compound, space group, system, method, remark, result, expt.
CaMgYZn, F-43m, "point defect Al(Zn), 1 out of 8", r2SCAN+SOC, -, substitution energy -0.33 eV, -
HfPt4Se9Te, P3m1, "neutral Se vacancy (site 6 of 9), 45-atom cell, from the pure elements", HSE06+D3(BJ), doubtful: it includes the strain energy of another functional's geometry, formation energy 2.59 eV, -
hexagonal B2V, -, "point defect Mo(V), 1 out of 8", HSEsol, -, density of states within about 0.4 eV of the Fermi level 0.264 states/eV per atom, -
As8GeSi3Zn4, C2, -, SevenNet-l3i5 (machine-learned potential), -, shear modulus (Hill average) 20.78 GPa; Young's modulus (Hill average) 55.78 GPa; highest zone-centre vibration of the computed cell 368.7 cm⁻¹; energy of mixing from ZnGeAs2 and ZnSiAs2 in the Ama2 structure -7.477 meV/atom; Poisson's ratio (Hill average) 0.342; longitudinal speed of sound in a polycrystal 4.324 km/s, -
As2K3Na2Rb(11-20) surface, P3m1, 8.0 Å thin film, DFT (PBEsol), -, calculated band gap 0.00 eV, -
CoFe3Ge6Mn6, P312, -, r2SCAN meta-GGA, doubtful: it includes the strain energy of another functional's geometry, energy of mixing from Mn3Fe2Ge3 and Mn3Co2Ge3 in the P63/mcm structure 5.360 meV/atom, -
Cu2S5Sr2U(010) surface, C2/m, 3.9 Å thin film, HSEsol, -, calculated band gap 2.51 eV, -
Al2Ga5InN8, P-4m2, "point defect P(N) (next to 1 Al and 3 Ga), 1 out of 16", HSE06 hybrid DFT, -, lattice constant a 6.481 Å; lattice constant c 4.590 Å; mean distance from the doped site to its 4 nearest neighbours 2.235 Å; change in volume per atom 4.098 %, -
Y2Sc4Sn3O2, I4/mmm, -, r2SCAN meta-GGA, -, volume 21.1 Å³ per atom, -
In8S2Se3Te3, Pm, "point defect Zn(In) (site 7 of 8), 1 out of 16", HSE06+D3(BJ), -, calculated widest gap near the Fermi level 0.884 eV; calculated gap between filled and empty levels 0.000 eV, -
InMgPt(100) surface, I4mm, 13.9 Å thin film, r2SCAN+SOC, -, work function 3.94 eV, -
NbSnY, P4/nmm, "neutral point defect Y(i), 24-atom supercell", optB88-vdW, -, density of states within about 0.4 eV of the Fermi level 0.731 states/eV per atom, -
Br6Cs2Tc, Fm-3m, -, DFT (PBEsol), -, formation energy -1.17 eV per atom, -
MgS3TeZn3, Pm, -, PET-OMat-S (machine-learned potential), -, bulk modulus 57 GPa, -
InNiRuZr, F-43m, -, MACE-MPA-0 (machine-learned potential), -, bulk modulus 147 GPa, -
CsCaHF2, P4/mmm, "Sr substituting for Cs, 1 in 8", r2SCAN meta-GGA, -, lattice constant a 4.509 Å; lattice constant c 4.517 Å; mean distance from the doped site to its 12 nearest neighbours 2.948 Å; change in volume per atom -1.578 %, -
SSb4SeTe4, R3m, -, r2SCAN+D3(BJ), -, lattice constant a 4.170 Å; lattice constant c 60.09 Å, -
LiCa2NTe, P4/mmm, "neutral Te vacancy, 30-atom cell, from the pure elements", DFT (PBEsol), -, formation energy 3.84 eV, -
AsSb3Se6, P21/m, "2D sheet, 1-layer", rVV10, -, electron affinity 4.57 eV, -
Hf2MgS4(001) surface, C2/m, 11.0 Å thin film, PET-OMat-S (machine-learned potential), -, surface energy 1.55 J/m², -
PdCrO4, Cmmm, "(010) surface, 9.5 Å film", AM05, -, magnetic moment 0.17 μB per atom, -
Sc3Zr, C2/m, "neutral Zr vacancy, 32-atom cell", r2SCAN meta-GGA, -, density of states within about 0.4 eV of the Fermi level 1.493 states/eV per atom, -
INZn2, Pnma, -, HSE06 hybrid DFT, -, lattice constant a 6.376 Å; lattice constant b 6.264 Å; lattice constant c 8.036 Å; density 5.623 g/cm³; mean distance to the nearest neighbour 2.174 Å; shortest distance between two atoms 1.899 Å, "a = 6.359 Å (X-ray diffraction, on the paper's own axes)"
Pd7Pt2, P-31m, "neutral point defect V(Pt), 27-atom supercell", r2SCAN meta-GGA, -, density of states within about 0.4 eV of the Fermi level 1.585 states/eV per atom, -